Computed values

| crystal | symmetry | case | method | result | lab value |
|---|---|---|---|---|---|
| Cs3Al12O5N9 | #111 | - | r2SCAN+rVV10 | density ρ 3.01 g/cm³; decomposition energy ΔE_d (compound minus competing phases) 137 meV atom⁻¹; E_coh per atom 5.49 eV atom⁻¹; electronic density of states at the Fermi level N(E_F) 0.12 per eV per atom | - |
| Sr2Bi2O7 | #74 | - | HSE06 | volume per atom 15 Å3/atom | - |
| CuZn2NiS4(102) slab | #121 | - | r²SCAN | E_surf 0.6 J/m² | - |
| BaP2N4 | #182 | - | r2SCAN+rVV10 | density ρ 4.62 g/cm³; decomposition energy ΔE_d (compound minus competing phases) 66 meV atom⁻¹; E_coh per atom 5.12 eV atom⁻¹ | - |
| UO2Cl2·H2O | #11 | nonmagnetic calculation | r2SCAN+rVV10 | volume per atom 17 Å3/atom | - |
| BaB6 (barium boride) | #221 | (100) surface | r2SCAN+rVV10 | vacuum work function 2.5 eV | work function = 3.4 eV ((100) face, 300 K, field-emission retarding potential) |
| CsBaCaH3S | #129 | - | r²SCAN | enthalpy of formation -0.9 eV atom⁻¹ | - |
| Cu16PtSi7O24 | #6 | - | B3LYP | calculated E_gap 0.7 eV | - |
| Na2CaPd2 | #139 | - | r²SCAN | total magnetic moment per atom 0.0 μB/atom | - |
| BaSr2Si3N6 | #14 | - | HSE06 | calculated lowest direct bandgap 4.11 eV | - |
| MgTa36Si17C18 | #187 | - | r²SCAN | density ρ 12.12 g/cm³; decomposition energy ΔE_d (compound minus competing phases) 88 meV atom⁻¹; E_coh per atom 7.56 eV atom⁻¹; electronic density of states at the Fermi level N(E_F) 0.28 per eV per atom | - |
| Sc2W5B7(151) slab | #63 | - | r²SCAN | E_surf 2.9 J/m² | - |